DFT results

cubic NiP2 [Pa-3] by r2SCAN => mean Bader charge on nickel atoms 0.18 e, mean Bader charge on phosphorus atoms -0.09 e
TiCoNi intermetallic [P-3m1, #164] by r2SCAN + spin-orbit coupling => orbital magnetic moment of titanium with spins along c -0.005 Bohr magnetons, orbital magnetic moment of cobalt with spins along c 0.029 Bohr magnetons, orbital magnetic moment of titanium with spins along the a axis -0.007 Bohr magnetons, orbital magnetic moment of cobalt with spins along the a axis 0.042 Bohr magnetons
UH8C14O6 [C2/m, #12] by r2SCAN + spin-orbit coupling => E_g (r2SCAN+SOC) 1.49 eV
C8H10Cl2O2Ru [P-1, #2] by r2SCAN+rVV10 => average volume per atom 10 Å³/atom; vs expt.: volume = 10.18 Å³/atom (150 K, diffraction)
indium uranium chloride (InUCl5) [C2/c, #15] by r2SCAN+U => average volume per atom 36 Å³/atom
Ag3CuSb3Se8 [R-3m, #166] by r2SCAN => EFG tensor eigenvalue V_zz for Sb 4.28 ×10²¹ V/m², η_Q(Sb) 0.23, Sb quadrupolar coupling constant C_Q (absolute value) 56.2 MHz, highest ν_NQR(Sb) 16.7 MHz
manganese nitride (Mn3N) [Amm2, #38] by r2SCAN => volume scaling exponent of the magnetic moment 0.69, bulk modulus B 102 GPa
radium uranium selenide (Ra3USe7) [Imm2, #44] by HSE06 => computed energy band gap 1.8 eV
strontium zinc germanide (Sr2ZnGe3) [P6_3/mmc, #194] by r2SCAN => interband imaginary permittivity ε″ at 3 eV 20, interband imaginary permittivity ε″ at 5 eV 5.7
copper magnesium selenide (Cu2MgSe2) [R-3m, #166] by r2SCAN shifted to the HSE06 gap => long-wavelength refractive index 2.82, high-frequency relative permittivity 7.97, real part of the complex refractive index at 589 nm 3.04, double refraction at long wavelengths 0.089, birefringence at 589 nm 0.141, photon energy hν at the 1 per micron onset of direct absorption 1.43 eV
CdH3SI3 [Pm, #6] by HSE06 => computed E_g^dir 3.14 eV, computed band-gap energy (incl. SOC) 2.80 eV, computed lowest direct bandgap including spin-orbit interaction 2.80 eV
Sr(HF2)F [P21/c] by r2SCAN => average volume per atom 14 Å³/atom
Zr4ZnC2S [P-6m2, #187] by r2SCAN => g(E_F) 0.56 per eV per atom
CoPd9Au2 intermetallic [P4/mmm, #123] by r2SCAN => total magnetic moment per atom 0.4 μB per atom
yttrium palladium nitride (Y6Pd2N) [P2_1/c, #14] by r2SCAN => shortest Y–N distance 2.42 angstrom, shortest Y–Pd distance 2.83 angstrom
scandium niobium arsenide (ScNbAs2) [R3m, #160] by r2SCAN => interband imaginary permittivity ε″ at 0.5 eV 10, interband imaginary permittivity ε″ at 0.75 eV 8.3, interband imaginary permittivity ε″ at 1 eV 16, interband imaginary permittivity ε″ at 1.25 eV 30, interband imaginary permittivity ε″ at 1.5 eV 25, interband imaginary permittivity ε″ at 2 eV 17
C6H11N7O4 [P-1, #2] by r2SCAN+rVV10 => number of electrons in occupied 2p states per C atom 1.9, normalized first moment of the occupied C 2p projected density of states about the VBM -6.96 eV, number of electrons in occupied 1s states per H atom 0.4, normalized first moment of the occupied H 1s projected density of states about the VBM -8.67 eV, number of electrons in occupied 2p states per O atom 4.8, normalized first moment of the occupied O 2p projected density of states about the VBM -4.53 eV
LiHC2O2 [P-1, #2] by r2SCAN => bulk modulus B 31.7 GPa
Sr2RuGa2 intermetallic [C2/m, #12] by r2SCAN => perceptual lightness L* 77, CIE 1976 a* coordinate -1, b* value 4, C* (CIELAB color) 4
Sr2CoSbO6 [I4/mmm], 121Sb Mössbauer spectrum by r2SCAN => Sb Mössbauer isomer shift with respect to InSb 8.27 mm/s, Sb quadrupole coupling constant -3.25 mm/s, EFG tensor eigenvalue V_zz for Sb 7.41 ×10²¹ V/m², η_Q(Sb) 0.00
indium gallium tin oxide (InGaSnO5) [P2/m, #10] by r2SCAN => average Bader volume per In atom 11.4 Å^3, average Bader volume per Ga atom 9.0 Å^3, average Bader volume per Sn atom 10.1 Å^3, average Bader volume per O atom 14.2 Å^3
Hf2Ni3PdAl2 intermetallic [P-4m2, #115] by r2SCAN => number of electrons in occupied 3p states per Al atom 2.5, mean energy of the filled aluminum 3p states measured from the Fermi level -3.45 eV
potassium lead zinc chloride (K2PbZnCl6) [R-3, #148] by r2SCAN+rVV10 => formation energy from the elements -1.8 eV/atom
cobalt indium tin sulfide (Co3InSnS2) [R-3m, #166] by r2SCAN => elastic stiffness C11 209 GPa, elastic stiffness C12 71.8 GPa, elastic stiffness C13 63.7 GPa, elastic stiffness C33 206 GPa, elastic stiffness C44 66.6 GPa, elastic stiffness C14 -12.2 GPa